Calculated properties

M-type TaLuO₄ by optB88-vdW => calculated band gap 3.98 eV
V₂STe₃ [P-3m1] by rVV10 => elastic constant C13 16.23 GPa, elastic constant C33 37.79 GPa, elastic constant C44 9.03 GPa, largest spin moment on one atom 0.973 μB, Poisson's ratio (Hill average) 0.285
Mg2VO4 [C2/m] by GGA-PBEsol => mean distance from the Mg site to its 4 nearest neighbours 1.990 Å
body-centered cubic V, uniaxially strained by -0.75% along [111] by r²SCAN => lattice constant a 2.981 Å, density 6.387 g/cm³, mean distance to the nearest neighbour 2.563 Å, shortest distance from V to its first shell of neighbours 2.563 Å, longest distance from V to its first shell of neighbours 2.588 Å, mean transverse strain 0.349 % [expt.: unstrained V (Im-3m): a = 3.024 Å (298 K, X-ray diffraction); unstrained V (bc cubic, Im-3m): density = 6 g/cm³ (293 K)]
HfSrN₂ [P4/nmm] by GGA-PBEsol => lowest optical phonon at the zone centre (negative if imaginary) 73.08 cm⁻¹, mean electronic relative permittivity 6.840, long-wavelength refractive index (mean over directions) 2.615
Ba2Pd3Ga [Pmm2] by GGA-PBEsol => lowest optical phonon at the zone centre (negative if imaginary) 48.72 cm⁻¹
LuGaO3 [Imma] by MACE-MPA-0 (machine-learned potential) => energy of formation -2.83 eV per atom
Ba2P [I4/mmm], on the lattice of Ba2As by r²SCAN => density of states within about 0.2 eV of the Fermi level 0.532 states/eV per atom
Te₄As₃PI₄ [P3m1], uniaxially strained by +0.8% along [1-100] by r2SCAN+D3(BJ) => mean transverse strain -0.228 %
Sn₂InNi₃ [Cmmm] by HISS => density of states within about 0.4 eV of the Fermi level 0.220 states/eV per atom
Au₂ScInSi₂ [P-6m2] by LDA (VWN) => density of states within about 0.2 eV of the Fermi level 0.367 states/eV per atom
GaInAg₂Ti₂ [P-6m2] by GGA-PBEsol (remark: without LO-TO splitting) => top optical phonon 221 cm⁻¹
La2IrNi2 [Immm] by PET-OMat-S (machine-learned potential) => shear modulus (Hill average) 20.95 GPa, Young's modulus (Hill average) 58.54 GPa, Poisson's ratio (Hill average) 0.397, longitudinal speed of sound in a polycrystal 3.542 km/s, transverse speed of sound in a polycrystal 1.463 km/s, elastic Debye temperature 181.8 K
Pt₃IrMo₄ [Amm2] by r2SCAN+SOC => density of states within about 0.2 eV of the Fermi level 0.554 states/eV per atom
CdAuNiSr [R3m], +4.5% (11-20) biaxial strain, out-of-plane dimension fixed by r²SCAN (remark: without LO-TO splitting) => top optical phonon 173 cm⁻¹
K₂PoI₆ [I4/m] by PET-MAD-S 1.6 (machine-learned potential) => volume 43.9 Å³ per atom
Ga2BP3 [Imm2] by LDA => hole mass (harmonic mean over directions) 0.235 m_e
cinnabar (HgS), (10-10)-plane biaxial strain: -3% by DD-r2SCANH => calculated smallest direct gap 2.226 eV [expt.: unstrained HgS (P3221): band gap = 2.0 eV]
Pt2B [P63/mmc], +2.25% shear strain between [0001] and [11-20] by r2SCAN+SOC => density of states within about 0.2 eV of the Fermi level 0.546 states/eV per atom, energy relative to the unstrained cell -0.457 meV/atom, shear stress -0.356 GPa
Rb₄Br₂IClF₄ [Amm2] by GGA-PBEsol => volume 26.7 Å³ per atom
RbBaF3 [R3c] by GGA-PBEsol => volume 23.1 Å³ per atom
infinite-layer CuCaO₂, (100)-plane biaxial strain: +2% by HSE => volume 12.0 Å³ per atom
In3GaP3As [Pm], at 6 GPa by rMS-RPBEl => calculated band gap 1.00 eV
Tl2SiCl6 [Fm-3m] by HSE => calculated smallest direct gap 4.691 eV
Ga₃AlP₂AsSb [Pmm2] by HSE => highest zone-centre vibration of the computed cell 406.7 cm⁻¹, energy of mixing from Ga4P2AsSb and Al4P2AsSb in the Pmm2 structure -6.302 meV/atom
SrCuF4 [I4/mcm] by r2SCAN+D3(BJ) => largest spin moment on one atom 0.776 μB
AgCoTe₄ [P2/m], 1.5 GPa by LDA => lowest optical phonon at the zone centre (negative if imaginary) 73.12 cm⁻¹
PtRu₄Ti₃ [Pmmm] by MACE-MPA-0 (machine-learned potential) (remark: without LO-TO splitting) => top optical phonon 273 cm⁻¹
SrBa₃O₈ [Immm] by GGA-PBEsol => mean electronic relative permittivity 3.610, long-wavelength refractive index (mean over directions) 1.900
GaSn3C3N [Pm] by r²SCAN (remark: without LO-TO splitting) => top optical phonon 700 cm⁻¹
Zn4Si [I-42m], on the lattice of Au4Si by r²SCAN => density of states within about 0.2 eV of the Fermi level 0.330 states/eV per atom, Drude plasma energy (mean over directions) 7.581 eV, Drude plasma energy (in the basal plane) 7.098 eV, Drude plasma energy (along c) 8.466 eV, resistivity times mean free path, ρλ (mean over directions) 9.756 10⁻¹⁶ Ω m², resistivity times mean free path, ρλ (in the basal plane) 11.14 10⁻¹⁶ Ω m²
SiS2 [Pna21], -0.75% biaxial strain in the (001) plane by HISS => calculated band gap 4.78 eV